DFT results

tetragonal Ba₃Sn₂ in P4/mbm, #127, temperature: 300 | Boltzmann equation in r2SCAN (remark: without scattering by electrons or spins; metallic, and in good metals electrons carry most of the heat; the lattice part leaves out scattering by electrons, so may be too high) | κ_l,avg (300 K, phonon BTE, r2SCAN): 0.90 W/m-K | smallest principal value of the lattice thermal conductivity tensor at 300 K calculated with the r²SCAN functional: 0.90 W/m-K | κ_ph anisotropy ratio (max/min, 300 K, r2SCAN-BTE): 1.00
orthorhombic Mg₂TaN₃ in Cmc2₁, #36, temperature: 300, grain: 1 | Boltzmann equation in r2SCAN | κ_l,avg (300 K, phonon BTE, r2SCAN): 33.72 W/m-K | minimum over directions of the lattice thermal conductivity κ_l at 300 K from r2SCAN Boltzmann transport: 31.39 W/m-K | κ_ph anisotropy ratio (max/min, 300 K, r2SCAN-BTE): 1.20 | average frequency-normalised phonon linewidth at 300 K (Boltzmann transport, r2SCAN): 0.59 % | ratio of coherence conductivity κ_c to total lattice thermal conductivity κ_L at 300 K (BTE with the r2SCAN functional): 0.44 % | average lattice thermal conductivity at 300 K for a grain size of 1 nm (BTE, r2SCAN): 1.18 W/m-K
monoclinic NaSbI₄ in P2/c, #13, temperature: 300 | Boltzmann equation in r2SCAN+rVV10 | κ_l,avg (300 K, phonon BTE, r2SCAN): 0.60 W/m-K | minimum over directions of the lattice thermal conductivity κ_l at 300 K from r2SCAN Boltzmann transport: 0.35 W/m-K | κ_ph anisotropy ratio (max/min, 300 K, r2SCAN-BTE): 2.42 | average frequency-normalised phonon linewidth at 300 K (Boltzmann transport, r2SCAN): 4.71 % | ratio of coherence conductivity κ_c to total lattice thermal conductivity κ_L at 300 K (BTE with the r2SCAN functional): 16.64 %
orthorhombic Mg₂CdSe₃ in Cmc2₁, #36, temperature: 300 | Boltzmann equation in r2SCAN+rVV10 | κ_l,avg (300 K, phonon BTE, r2SCAN): 5.41 W/m-K | minimum over directions of the lattice thermal conductivity κ_l at 300 K from r2SCAN Boltzmann transport: 4.89 W/m-K | κ_ph anisotropy ratio (max/min, 300 K, r2SCAN-BTE): 1.28 | average frequency-normalised phonon broadening at 300 K from r2SCAN including dispersion interactions: 1.0 % | ratio of coherence conductivity κ_c to total lattice thermal conductivity κ_L at 300 K (BTE with the r2SCAN functional): 1.72 %
orthorhombic MgZn₂Se₃ in Cmc2₁, #36, temperature: 300 | Boltzmann equation in r2SCAN+rVV10 | κ_l,avg (300 K, phonon BTE, r2SCAN): 11.88 W/m-K | minimum over directions of the lattice thermal conductivity κ_l at 300 K from r2SCAN Boltzmann transport: 11.07 W/m-K | κ_ph anisotropy ratio (max/min, 300 K, r2SCAN-BTE): 1.16 | average frequency-normalised phonon linewidth at 300 K (Boltzmann transport, r2SCAN): 0.94 % | ratio of coherence conductivity κ_c to total lattice thermal conductivity κ_L at 300 K (BTE with the r2SCAN functional): 1.06 %; vs expt.: MgZn2Se3 (alloy, P63mc): thermal conductivity = 2.287 W/(m K) (295 K, photopyroelectric calorimetry)
orthorhombic RbTlTiO₃ in Pnma, #62, temperature: 300 | Boltzmann equation in r2SCAN+rVV10 | κ_l,avg (300 K, phonon BTE, r2SCAN): 1.01 W/m-K | vdW-corrected r2SCAN phonon thermal conductivity κ_ph in the direction of poorest heat conduction at 300 K: 0.67 W/m-K | κ_L,max/κ_L,min (r2SCAN+vdW, 300 K): 2.42 | average frequency-normalised phonon broadening at 300 K from r2SCAN including dispersion interactions: 6.8 % | ratio of coherence conductivity κ_c to total lattice thermal conductivity κ_L at 300 K (BTE with the r2SCAN functional): 27.00 %
monoclinic Ag₂MgGeS₄ in Pc, #7, temperature: 300 | Boltzmann equation in r2SCAN | κ_l,avg (300 K, phonon BTE, r2SCAN): 0.60 W/m-K | smallest principal value of the lattice thermal conductivity tensor at 300 K calculated with the r²SCAN functional: 0.57 W/m-K | κ_ph anisotropy (most conductive over least conductive direction) at T = 300 K in r2SCAN: 1.1 | average frequency-normalised phonon broadening at 300 K at the r2SCAN level: 5.2 % | ratio of coherence conductivity κ_c to total lattice thermal conductivity κ_L at 300 K (BTE with the r2SCAN functional): 27.49 %
monoclinic Y₂O₂Te in C2/c, #15, temperature: 300 | Boltzmann equation in r2SCAN | κ_l,avg (300 K, phonon BTE, r2SCAN): 5.13 W/m-K | minimum over directions of the lattice thermal conductivity κ_l at 300 K from r2SCAN Boltzmann transport: 2.44 W/m-K | κ_ph anisotropy ratio (max/min, 300 K, r2SCAN-BTE): 2.78 | average frequency-normalised phonon broadening at 300 K at the r2SCAN level: 1.7 % | ratio of coherence conductivity κ_c to total lattice thermal conductivity κ_L at 300 K (BTE with the r2SCAN functional): 4.49 %
monoclinic Be₅Te₃Se₂ in C2, #5, temperature: 300 | Boltzmann equation in r2SCAN+rVV10 | κ_l,avg (300 K, phonon BTE, r2SCAN): 38.04 W/m-K | minimum over directions of the lattice thermal conductivity κ_l at 300 K from r2SCAN Boltzmann transport: 35.50 W/m-K | κ_ph anisotropy ratio (max/min, 300 K, r2SCAN-BTE): 1.14 | average frequency-normalised phonon linewidth at 300 K (Boltzmann transport, r2SCAN): 0.25 % | ratio of coherence conductivity κ_c to total lattice thermal conductivity κ_L at 300 K (BTE with the r2SCAN functional): 0.25 %
BaMg2O3 in Cmc21, temperature: 300 | Boltzmann equation in r2SCAN | κ_l,avg (300 K, phonon BTE, r2SCAN): 5.60 W/m-K | smallest principal value of the lattice thermal conductivity tensor at 300 K calculated with the r²SCAN functional: 5.14 W/m-K | κ_ph anisotropy ratio (max/min, 300 K, r2SCAN-BTE): 1.25 | average frequency-normalised phonon linewidth at 300 K (Boltzmann transport, r2SCAN): 2.01 % | ratio of coherence conductivity κ_c to total lattice thermal conductivity κ_L at 300 K (BTE with the r2SCAN functional): 7.97 %
monoclinic PbZrO₄ in P2/c, #13, temperature: 300, grain: 20 | Boltzmann equation in r2SCAN | κ_l,avg (300 K, phonon BTE, r2SCAN): 9.09 W/m-K | minimum over directions of the lattice thermal conductivity κ_l at 300 K from r2SCAN Boltzmann transport: 6.97 W/m-K | κ_ph anisotropy ratio (max/min, 300 K, r2SCAN-BTE): 1.53 | average frequency-normalised phonon linewidth at 300 K (Boltzmann transport, r2SCAN): 1.73 % | ratio of coherence conductivity κ_c to total lattice thermal conductivity κ_L at 300 K (BTE with the r2SCAN functional): 4.01 % | isotropically averaged lattice contribution to the thermal conductivity for a crystallite size of 20 nm at 300 K (DFT, r2SCAN): 3.65 W/m-K
monoclinic TlCu₂Se₃ in C2/m, #12, temperature: 300, grain: 20 | Boltzmann equation in r2SCAN | κ_l,avg (300 K, phonon BTE, r2SCAN): 0.54 W/m-K | minimum over directions of the lattice thermal conductivity κ_l at 300 K from r2SCAN Boltzmann transport: 0.29 W/m-K | κ_ph anisotropy ratio (max/min, 300 K, r2SCAN-BTE): 2.43 | average frequency-normalised phonon linewidth at 300 K (Boltzmann transport, r2SCAN): 5.70 % | ratio of coherence conductivity κ_c to total lattice thermal conductivity κ_L at 300 K (BTE with the r2SCAN functional): 22.14 % | isotropically averaged lattice contribution to the thermal conductivity for a crystallite size of 20 nm at 300 K (DFT, r2SCAN): 0.387 W/m-K
Zn3BeTe4 in I-42m, temperature: 300 | Boltzmann equation in r2SCAN+rVV10 | κ_l,avg (300 K, phonon BTE, r2SCAN): 15.77 W/m-K | minimum over directions of the lattice thermal conductivity κ_l at 300 K from r2SCAN Boltzmann transport: 15.11 W/m-K | κ_ph anisotropy ratio (max/min, 300 K, r2SCAN-BTE): 1.07 | average frequency-normalised phonon linewidth at 300 K (Boltzmann transport, r2SCAN): 0.69 % | ratio of coherence conductivity κ_c to total lattice thermal conductivity κ_L at 300 K (BTE with the r2SCAN functional): 0.57 %
CdZn4Se5 in I-4, temperature: 300 | Boltzmann equation in r2SCAN | κ_l,avg (300 K, phonon BTE, r2SCAN): 8.39 W/m-K | minimum over directions of the lattice thermal conductivity κ_l at 300 K from r2SCAN Boltzmann transport: 8.20 W/m-K | κ_ph anisotropy ratio (max/min, 300 K, r2SCAN-BTE): 1.04 | average frequency-normalised phonon linewidth at 300 K (Boltzmann transport, r2SCAN): 1.23 % | ratio of coherence conductivity κ_c to total lattice thermal conductivity κ_L at 300 K (BTE with the r2SCAN functional): 1.90 %
tetragonal HgZn₃Te₄ in I4̄2m, #121, temperature: 300 | Boltzmann equation in r2SCAN+rVV10 | κ_l,avg (300 K, phonon BTE, r2SCAN): 2.83 W/m-K | minimum over directions of the lattice thermal conductivity κ_l at 300 K from r2SCAN Boltzmann transport: 2.54 W/m-K | κ_ph anisotropy ratio (max/min, 300 K, r2SCAN-BTE): 1.17 | average frequency-normalised phonon linewidth at 300 K (Boltzmann transport, r2SCAN): 1.77 % | ratio of coherence conductivity κ_c to total lattice thermal conductivity κ_L at 300 K (BTE with the r2SCAN functional): 2.99 %
kesterite Cu₂ZnSiTe₄, temperature: 300, grain: 50 | Boltzmann equation in r2SCAN | κ_l,avg (300 K, phonon BTE, r2SCAN): 7.80 W/m-K | minimum over directions of the lattice thermal conductivity κ_l at 300 K from r2SCAN Boltzmann transport: 7.72 W/m-K | κ_ph anisotropy ratio (max/min, 300 K, r2SCAN-BTE): 1.02 | average frequency-normalised phonon linewidth at 300 K (Boltzmann transport, r2SCAN): 1.13 % | ratio of coherence conductivity κ_c to total lattice thermal conductivity κ_L at 300 K (BTE with the r2SCAN functional): 1.04 % | isotropically averaged lattice contribution to the thermal conductivity for a crystallite size of 50 nm at 300 K (DFT, r2SCAN): 2.8 W/m-K
tetragonal MgIn₂S₄ in P4₁22, #91, temperature: 300 | Boltzmann equation in r2SCAN+rVV10 | κ_l,avg (300 K, phonon BTE, r2SCAN): 5.64 W/m-K | minimum over directions of the lattice thermal conductivity κ_l at 300 K from r2SCAN Boltzmann transport: 5.37 W/m-K | κ_ph anisotropy ratio (max/min, 300 K, r2SCAN-BTE): 1.15 | average frequency-normalised phonon broadening at 300 K from r2SCAN including dispersion interactions: 1.8 % | ratio of coherence conductivity κ_c to total lattice thermal conductivity κ_L at 300 K (BTE with the r2SCAN functional): 5.21 %
MgMo2O4 in F-43m, temperature: 300 | Boltzmann equation in r2SCAN | κ_l,avg (300 K, phonon BTE, r2SCAN): 11.12 W/m-K | minimum over directions of the lattice thermal conductivity κ_l at 300 K from r2SCAN Boltzmann transport: 11.12 W/m-K | κ_ph anisotropy ratio (max/min, 300 K, r2SCAN-BTE): 1.00 | average frequency-normalised phonon linewidth at 300 K (Boltzmann transport, r2SCAN): 1.15 % | ratio of coherence conductivity κ_c to total lattice thermal conductivity κ_L at 300 K (BTE with the r2SCAN functional): 2.60 %
tetragonal Ag₂HgGeTe₄ in I4̄2m, #121, temperature: 300 | Boltzmann equation in r2SCAN+rVV10 (remark: without scattering by electrons) | κ_l,avg (300 K, phonon BTE, r2SCAN): 0.53 W/m-K | minimum over directions of the lattice thermal conductivity κ_l at 300 K from r2SCAN Boltzmann transport: 0.51 W/m-K | κ_ph anisotropy ratio (max/min, 300 K, r2SCAN-BTE): 1.05
monoclinic Cu₂SiS₃ in Cc, #9, temperature: 300 | Boltzmann equation in r2SCAN | κ_l,avg (300 K, phonon BTE, r2SCAN): 4.44 W/m-K | smallest principal value of the lattice thermal conductivity tensor at 300 K calculated with the r²SCAN functional: 4.12 W/m-K | κ_ph anisotropy (most conductive over least conductive direction) at T = 300 K in r2SCAN: 1.23 | average frequency-normalised phonon broadening at 300 K at the r2SCAN level: 3.8 % | ratio of coherence conductivity κ_c to total lattice thermal conductivity κ_L at 300 K (BTE with the r2SCAN functional): 3.50 %; vs expt.: thermal conductivity = 1.2 W/(m K) (low-temperature allotrope, polycrystal, 298 K)
cubic Zn₈TeSe₇ in F4̄3m, #216 | Boltzmann equation in r2SCAN | κ_l,avg (300 K, phonon BTE, r2SCAN): 13.54 W/m-K | minimum over directions of the lattice thermal conductivity κ_l at 300 K from r2SCAN Boltzmann transport: 13.54 W/m-K | κ_ph anisotropy ratio (max/min, 300 K, r2SCAN-BTE): 1.00 | average frequency-normalised phonon linewidth at 300 K (Boltzmann transport, r2SCAN): 0.97 %
BaLaCuS3 in Pnma, temperature: 300 | Boltzmann equation in r2SCAN | κ_l,avg (300 K, phonon BTE, r2SCAN): 1.91 W/m-K | minimum over directions of the lattice thermal conductivity κ_l at 300 K from r2SCAN Boltzmann transport: 1.70 W/m-K | κ_ph anisotropy ratio (max/min, 300 K, r2SCAN-BTE): 1.32 | average frequency-normalised phonon broadening at 300 K at the r2SCAN level: 3.7 % | r2SCAN coherence fraction κ_C/(κ_P + κ_C) at 300 K: 11.72 %
orthorhombic AgZnGaTe₃ in C222₁, #20, temperature: 300 | Boltzmann equation in r2SCAN | κ_l,avg (300 K, phonon BTE, r2SCAN): 2.83 W/m-K | smallest principal value of the lattice thermal conductivity tensor at 300 K calculated with the r²SCAN functional: 2.42 W/m-K | κ_ph anisotropy (most conductive over least conductive direction) at T = 300 K in r2SCAN: 1.32 | average frequency-normalised phonon broadening at 300 K at the r2SCAN level: 2.0 % | ratio of coherence conductivity κ_c to total lattice thermal conductivity κ_L at 300 K (BTE with the r2SCAN functional): 3.81 %
tetragonal Y₂SiTe in I4₁/amd, #141, temperature: 300, grain: 20 | Boltzmann equation in r2SCAN+rVV10 (remark: without scattering by electrons; metallic, and in good metals electrons carry most of the heat; the lattice part leaves out scattering by electrons, so may be too high) | κ_l,avg (300 K, phonon BTE, r2SCAN): 13.29 W/m-K | minimum over directions of the lattice thermal conductivity κ_l at 300 K from r2SCAN Boltzmann transport: 10.34 W/m-K | κ_ph anisotropy ratio (max/min, 300 K, r2SCAN-BTE): 1.43 | mean phonon thermal conductivity κ_ph at 300 K and 20 nm grain size calculated using r2SCAN with van der Waals corrections: 4.54 W/m-K
tetragonal MgCdTe₂ in I4̄2d, #122, temperature: 300 | Boltzmann equation in r2SCAN+rVV10 | κ_l,avg (300 K, phonon BTE, r2SCAN): 4.53 W/m-K | minimum over directions of the lattice thermal conductivity κ_l at 300 K from r2SCAN Boltzmann transport: 4.53 W/m-K | κ_ph anisotropy ratio (max/min, 300 K, r2SCAN-BTE): 1.00 | average frequency-normalised phonon broadening at 300 K from r2SCAN including dispersion interactions: 1.4 %
triclinic Rb₄HfO₄ in P1̄, #2, temperature: 300 | Boltzmann equation in r2SCAN | κ_l,avg (300 K, phonon BTE, r2SCAN): 0.84 W/m-K | smallest principal value of the lattice thermal conductivity tensor at 300 K calculated with the r²SCAN functional: 0.77 W/m-K | κ_ph anisotropy ratio (max/min, 300 K, r2SCAN-BTE): 1.27 | average frequency-normalised phonon linewidth at 300 K (Boltzmann transport, r2SCAN): 6.29 % | ratio of coherence conductivity κ_c to total lattice thermal conductivity κ_L at 300 K (BTE with the r2SCAN functional): 34.04 %
orthorhombic GdMgScO₄ in Pnma, #62, temperature: 300 | Boltzmann equation in r2SCAN (remark: without scattering by spins) | κ_l,avg (300 K, phonon BTE, r2SCAN): 4.91 W/m-K | smallest principal value of the lattice thermal conductivity tensor at 300 K calculated with the r²SCAN functional: 3.50 W/m-K | κ_ph anisotropy ratio (max/min, 300 K, r2SCAN-BTE): 2.15
Cu2ZnIn2S5 in C2221, temperature: 300 | Boltzmann equation in r2SCAN | κ_l,avg (300 K, phonon BTE, r2SCAN): 7.47 W/m-K | minimum over directions of the lattice thermal conductivity κ_l at 300 K from r2SCAN Boltzmann transport: 6.97 W/m-K | κ_ph anisotropy ratio (max/min, 300 K, r2SCAN-BTE): 1.13 | average frequency-normalised phonon broadening at 300 K at the r2SCAN level: 1.9 %
MgCdZn2Se4 in I-4, temperature: 300 | Boltzmann equation in r2SCAN+rVV10 | κ_l,avg (300 K, phonon BTE, r2SCAN): 7.02 W/m-K | minimum over directions of the lattice thermal conductivity κ_l at 300 K from r2SCAN Boltzmann transport: 6.59 W/m-K | κ_ph anisotropy ratio (max/min, 300 K, r2SCAN-BTE): 1.10 | average frequency-normalised phonon broadening at 300 K from r2SCAN including dispersion interactions: 1.2 % | ratio of coherence conductivity κ_c to total lattice thermal conductivity κ_L at 300 K (BTE with the r2SCAN functional): 1.36 %
monoclinic Ge₂Te₃ in C2/m, #12, temperature: 300 | Boltzmann equation in r2SCAN+rVV10 | κ_l,avg (300 K, phonon BTE, r2SCAN): 0.54 W/m-K | minimum over directions of the lattice thermal conductivity κ_l at 300 K from r2SCAN Boltzmann transport: 0.32 W/m-K | κ_L,max/κ_L,min (r2SCAN+vdW, 300 K): 2.01 | average frequency-normalised phonon broadening at 300 K from r2SCAN including dispersion interactions: 2.8 % | ratio of coherence conductivity κ_c to total lattice thermal conductivity κ_L at 300 K (BTE with the r2SCAN functional): 12.97 %
rhombohedral Mn₃CrSe₆ in R3̄, #148, temperature: 300 | Boltzmann equation in r2SCAN (remark: without scattering by electrons or spins; metallic, and in good metals electrons carry most of the heat; the lattice part leaves out scattering by electrons, so may be too high) | κ_l,avg (300 K, phonon BTE, r2SCAN): 2.11 W/m-K | minimum over directions of the lattice thermal conductivity κ_l at 300 K from r2SCAN Boltzmann transport: 1.19 W/m-K | κ_ph anisotropy ratio (max/min, 300 K, r2SCAN-BTE): 2.16
monoclinic Zr₃Te₄S₂ in C2/m, #12, temperature: 300 | Boltzmann equation in r2SCAN+rVV10 (remark: without scattering by electrons; metallic, and in good metals electrons carry most of the heat; the lattice part leaves out scattering by electrons, so may be too high) | κ_l,avg (300 K, phonon BTE, r2SCAN): 4.72 W/m-K | vdW-corrected r2SCAN phonon thermal conductivity κ_ph in the direction of poorest heat conduction at 300 K: 1.10 W/m-K | κ_ph anisotropy ratio (max/min, 300 K, r2SCAN-BTE): 7.22